crystal & symmetry & system & method & result & measured \\
\hline
rock-salt InN & Fm-3m & on the lattice of ZrN & MACE-MPA-0 (machine-learned potential) & G_VRH 117.8 GPa; VRH-averaged elastic modulus E 303.6 GPa; elastic tensor component C11 386.0 GPa; elastic tensor component C12 166.4 GPa; elastic tensor component C44 123.5 GPa; ν_VRH 0.289 & - \\
hexagonal CdSiSe2 & P-6m2, hexagonal & -3% uniaxial strain along [0001] & DFT-PBEsol & density of states N(E) averaged over approximately E_F ± 0.2 eV 0.258 states/eV per atom & - \\
trigonal Ag3Bi2SbS6 & P-3m1, trigonal & - & DFT-r2SCAN & calculated band-gap energy 0.45 eV & - \\
Sc2InGaN4 & Pmmm & - & DFT-r2SCAN & lowest zone-centre optic mode frequency (negative when imaginary) -69.46 cm-1 & - \\
monoclinic ordered Cd0.25Hg0.25Zn0.5S & Cm, monoclinic & - & DFT-PBEsol & lattice parameter a 13.28 angstrom; b 3.950 angstrom; c 6.830 angstrom; density 5.383 g/cm³; mean nearest-neighbor separation 2.373 angstrom; conventional-cell β 99.91 deg & - \\
tetragonal CsNaTe & P4/nmm, tetragonal & on the lattice of CsNaSe & DFT-PBE & mean nearest-neighbor separation 3.242 angstrom; ⟨d_NN⟩ (Te site, 4-fold coordination) 3.034 angstrom & - \\
trigonal LaScO3 & P3m1, trigonal & on the lattice of LaLuO3 & RPBE & calculated E_g^dir 3.479 eV & unstrained LaScO3 (Pnma): band gap = 6.0 eV (onset of optical conductivity) \\
rhombohedral LiSbF6 & R-3, rhombohedral & - & DFT-PBEsol & calculated E_g^dir 5.102 eV & - \\